First-principles data

Compound  Symmetry  measured  Functional  Bulk modulus [GPa]
Sc5MgIn2  Amm2  -  DFT (r2SCAN)  64
SbTeSe  C2/m  -  r2SCAN+rVV10  26
CaAu5Cd  I-4m2  -  DFT (r2SCAN)  106
rock-salt YSb  Fm-3m  bulk modulus = 58 GPa (synchrotron powder X-ray diffraction under pressure)  DFT (r2SCAN)  64